crystal & symmetry & experimental value & method & mean atomic volume [A^3/atom] \\
\hline
tetragonal Mn2Sb & P4/nmm & volume 18.17 Å³/atom (diffraction) & DFT-r2SCAN & 19 \\
InScTe3 & Cmc2_1, #36 & - & r²SCAN+rVV10 & 33 \\